Simulation summary

With r²SCAN, we obtain for tetragonal LuOs2Si2 (I4/mmm, #139) a unit-cell parameter a of 4.1442 angstrom and a lattice parameter c of 9.4792 angstrom. Experiment gives LuOs2Si2 (I4/mmm) a = 4.12, c = 9.573 Å.